| Formula | Space group | Theory | Remark | Result | experimental value |
|---|---|---|---|---|---|
| InGa2Al3P6 | P31m | PET-MAD-S 1.6 (machine-learned potential) | - | polycrystalline P-wave velocity 6.372 km s⁻¹; S-wave velocity of the polycrystalline material 3.638 km s⁻¹; θD from elastic constants 434.6 K | - |
| AlIn2P2Sb | Imm2, orthorhombic | DFT-PBEsol | - | polycrystalline P-wave velocity 4.724 km s⁻¹; S-wave velocity of the polycrystalline material 2.573 km s⁻¹; θD from elastic constants 286.9 K | - |
| AlAs2B3Sb2 | Pm, monoclinic | MACE-MPA-0 (machine-learned potential) | - | polycrystalline P-wave velocity 5.163 km s⁻¹; S-wave velocity of the polycrystalline material 2.671 km s⁻¹; θD from elastic constants 336.4 K | - |
| Al2As2Ga2PSb | P2, monoclinic | DFT-PBEsol | - | polycrystalline P-wave velocity 5.241 km s⁻¹; S-wave velocity of the polycrystalline material 2.986 km s⁻¹; θD from elastic constants 344.7 K; E_mix (ref. Ga4PAs2Sb and Al4PAs2Sb, both P-42m) 3.297 meV per atom | - |
| potassium chloride | Pm-3m, cubic | PET-MAD-S 1.6 (machine-learned potential) | - | polycrystalline P-wave velocity 4.030 km s⁻¹; S-wave velocity of the polycrystalline material 2.252 km s⁻¹; θD from elastic constants 249.5 K | KCl (Fm-3m): longitudinal speed of sound 3.926 km/s (295 K, Voigt-Reuss-Hill average of measured elastic constants); KCl (phase not stated): Debye temperature 235 K (calorimetric, from heat capacity at 2.5 K, low-temperature heat capacity); KCl (rock salt, Fm-3m): transverse speed of sound 2.183 km/s (single crystal, 297 K, Hill average of single-crystal elastic constants, resonance) |
| yttrium platinum antimonide | F-43m, cubic | r2SCAN+rVV10 | - | polycrystalline P-wave velocity 4.390 km s⁻¹; S-wave velocity of the polycrystalline material 2.388 km s⁻¹; θD from elastic constants 276.8 K | longitudinal speed of sound 4.409 km/s (polycrystal, 92.4% dense, ultrasonic pulse echo), transverse speed of sound 2.512 km/s (polycrystal, 92.4% dense, ultrasonic pulse echo), Debye temperature 283 K (polycrystal, 92.4% dense, from elastic constants, from ultrasonic pulse-echo speeds of sound) |
| CoCu3 | Pm-3m, cubic | SevenNet-0 (machine-learned potential) | - | polycrystalline P-wave velocity 4.960 km s⁻¹; S-wave velocity of the polycrystalline material 2.258 km s⁻¹; θD from elastic constants 333.1 K | - |
| AsIn4P2Sb | P-42m, tetragonal | PET-OMat-S (machine-learned potential) | - | polycrystalline P-wave velocity 4.070 km s⁻¹; S-wave velocity of the polycrystalline material 2.280 km s⁻¹; θD from elastic constants 244.1 K | - |
| L12 AuPd3 | - | DFT-PBEsol | - | polycrystalline P-wave velocity 4.371 km s⁻¹; S-wave velocity of the polycrystalline material 1.968 km s⁻¹; θD from elastic constants 267.2 K | - |
| AsGa4In2P2Sb3 | P1, triclinic | PET-OMAD-S (machine-learned potential) | - | polycrystalline P-wave velocity 4.195 km s⁻¹; S-wave velocity of the polycrystalline material 2.329 km s⁻¹; θD from elastic constants 259.9 K | - |
| cubic perovskite strontium stannate | - | DFT (LDA) | - | polycrystalline P-wave velocity 6.904 km s⁻¹; S-wave velocity of the polycrystalline material 3.932 km s⁻¹; θD from elastic constants 551.2 K | - |
| CoCu2 | I4/mmm, tetragonal | DFT-PBE | - | polycrystalline P-wave velocity 5.066 km s⁻¹; S-wave velocity of the polycrystalline material 2.493 km s⁻¹; θD from elastic constants 367.2 K | - |
| GaInTe5 | I-4, tetragonal | vdW-DF-C09 | - | polycrystalline P-wave velocity 2.850 km s⁻¹; S-wave velocity of the polycrystalline material 1.650 km s⁻¹; θD from elastic constants 171.5 K | - |
| Sn3GeSi8 | P1 | PET-OMat-S (machine-learned potential) | - | polycrystalline P-wave velocity 5.757 km s⁻¹; S-wave velocity of the polycrystalline material 3.392 km s⁻¹; θD from elastic constants 388.1 K | - |
| BaS4Sr3 | Pm-3m, cubic | PBE+D3 | doubtful | polycrystalline P-wave velocity 4.882 km s⁻¹; S-wave velocity of the polycrystalline material 2.838 km s⁻¹; θD from elastic constants 307.1 K | - |
| zinc(II) oxide | F-43m, cubic | MACE-MPA-0 (machine-learned potential) | - | polycrystalline P-wave velocity 5.827 km s⁻¹; S-wave velocity of the polycrystalline material 2.759 km s⁻¹; θD from elastic constants 399.0 K | ZnO (hexagonal, point group 6mm, P63mc): longitudinal speed of sound 6400 m/s (single crystal, extensional mode); ZnO (wurtzite, P63mc): transverse speed of sound 2945 m/s, or 2.945 km/s, Debye temperature 400 K (300 K) |